{"formula": "trigonal Nb₈CN₇", "sg": "P-3m1", "xc": "r2SCAN meta-GGA", "calculated E_g [eV]": 0.00}
{"formula": "cinnabar-type mercuric telluride", "xc": "rVV10", "calculated E_g [eV]": 0.41, "experiment": "HgTe (F-43m): band gap 0 eV (a semimetal, at an unstated temperature)"}
{"formula": "cubic NaAu₂", "sg": "Fd-3m", "case": "biaxially strained by -0.5% in the (001) plane", "xc": "DFT (PBEsol)", "remark": "doubtful: it includes the strain energy of another functional's geometry", "total energy per atom referenced to zero strain [meV/atom]": -1.790}
{"formula": "rock-salt CaO", "sg": "Fm-3m", "xc": "PET-MAD-S 1.6 (machine-learned potential)", "volume per atom [Å3/atom]": 13.8, "experiment": "volume 13.95 Å³/atom (298 K, diffraction)"}
{"formula": "rhombohedral Si₂CN", "sg": "R-3m", "xc": "PET-MAD-S 1.6 (machine-learned potential)", "remark": "without LO-TO splitting", "highest optical phonon frequency at Γ [1/cm]": 676}
{"formula": "EuGe2-type calcium disilicide", "sg": "P-3m1", "xc": "DFT (PBEsol)", "remark": "without LO-TO splitting", "highest optical phonon frequency at Γ [1/cm]": 434, "experiment": "CaSi2 (layered Zintl phase, R-3m): highest zone-centre phonon 415 cm⁻¹ (powder, Raman spectroscopy)"}
{"formula": "cubic CSi₇", "sg": "P-43m", "xc": "DFT (PBE)", "density [g cm⁻³]": 2.461, "⟨d_NN⟩ [Å]": 2.142, "cell length a [Å]": 5.202, "avg. NN distance at the C site (4 neighbors) [Å]": 2.024}
{"formula": "ErCuSn", "sg": "F-43m", "case": "on the lattice of ErAuSn", "xc": "r2SCAN meta-GGA", "total magnetic moment per atom [μB per atom]": 0.96}
{"formula": "trigonal ordered Sn₀.₂₅Si₀.₇₅C", "sg": "P3m1", "xc": "DFT (PBEsol)", "calculated E_g [eV]": 0.99}
{"formula": "TiS2", "sg": "P63/mmc", "xc": "PBE+D3(BJ)", "relative energy E_rel (reference: Fd-3m structure) [meV/atom]": 134.8}
{"formula": "cubic ordered Cd₀.₂₅Hg₀.₇₅Te", "sg": "P-43m", "xc": "Stillinger-Weber (force field)", "volume per atom [Å3/atom]": 33.8}
{"formula": "orthorhombic ordered Mg₀.₇₅Zn₀.₂₅O", "sg": "Imm2", "case": "-1% axial strain in the [100] direction", "xc": "rigid-ion Morse (force field)", "volume per atom [Å3/atom]": 11.1}
{"formula": "Al3AsSb2", "sg": "P3m1", "xc": "DFT (PBE)", "softest optical mode frequency at q = 0 (negative if unstable) [1/cm]": 47.21}
{"formula": "monoclinic In₂GeSiO₇", "sg": "Cm", "case": "biaxially strained by +0.8% in the (100) plane", "xc": "DFT (PBEsol)", "total energy per atom referenced to zero strain [meV/atom]": 0.761, "⟨σ_∥⟩ (tension positive) [GPa]": 1.434}
{"formula": "Cs2AuInCl6", "sg": "P4/mmm", "xc": "DFT (PBE)", "remark": "doubtful: it includes the strain energy of another functional's geometry", "ΔE_f [eV atom⁻¹]": -1.31}
{"formula": "15R-silicon carbide", "sg": "R3m", "case": "biaxially strained by +2.4% in the (0001) plane", "xc": "HSEsol", "calculated E_g [eV]": 2.67, "experiment": "unstrained SiC (15R, R3m): band gap 3.0 eV (indirect)"}